First-principles data

According to r²SCAN+rVV10, CuTiSbS4 in Pnma has an atomic volume of 20.4 Å³ per atom.

According to HSE, YCu3O6 in C2/m has a calculated Eg (direct) of 2.66 eV.

At the r²SCAN+U level, Sr2CoPdO4 in P4/mmm shows a ρ of 6.10 g/cm^3 and a signed distance to the hull of all other phases (positive above) of 42 meV per atom.

At the r²SCAN level, MgMnNi4Al2 in I4/mmm shows a formation energy from the elements of -0.42 eV per atom.

According to r²SCAN, CuAlSn2 in P-1 has a formation energy from the elements of -0.05 eV per atom.

According to r²SCAN+rVV10, NiSe (nickel(II) selenide) in P4/nmm has an atomic volume of 17.8 Å³ per atom. In experiments on NiSe (P63/mmc), the volume is 15.55 Å³/atom (diffraction).

At the r²SCAN level, Cu4MoO5 in I-4 shows an atomic volume of 13.6 Å³ per atom.

At the r²SCAN level, Zn2MoO5 in C2/c shows a ρ of 4.60 g/cm^3, a signed distance to the hull of all other phases (positive above) of 123 meV per atom and an atomisation energy per atom of 4.62 eV per atom.

According to r²SCAN+rVV10, CdAlGeAs3 in P21 has an atomic volume of 24.1 Å³ per atom.

According to r²SCAN+rVV10, SnSe3 in C2 has an atomic volume of 28.5 Å³ per atom.

According to r²SCAN, BaPt5In2 in P-3m1 has a formation energy from the elements of -0.62 eV per atom.

According to r²SCAN+rVV10, CrSbS3 (chromium antimony trisulfide) in R-3 has an atomic volume of 21.9 Å³ per atom.

According to r²SCAN+rVV10, the (1 0 0) surface of Fr3KPt2BiSb3 in Pm has a surface energy per unit area of 0.25 J m-2.

At the r²SCAN level, BaSnSb2S6 in C2/c shows an atomic volume of 30.9 Å³ per atom.

At the r²SCAN level, Nb10V14GaSn7H2 in Cmmm shows a formation energy from the elements of -0.17 eV per atom.

According to r²SCAN+rVV10, the (0 0 1) surface of Hg3As4O12Br2 in P-1 has an ionization potential (IP) of 7.81 eV.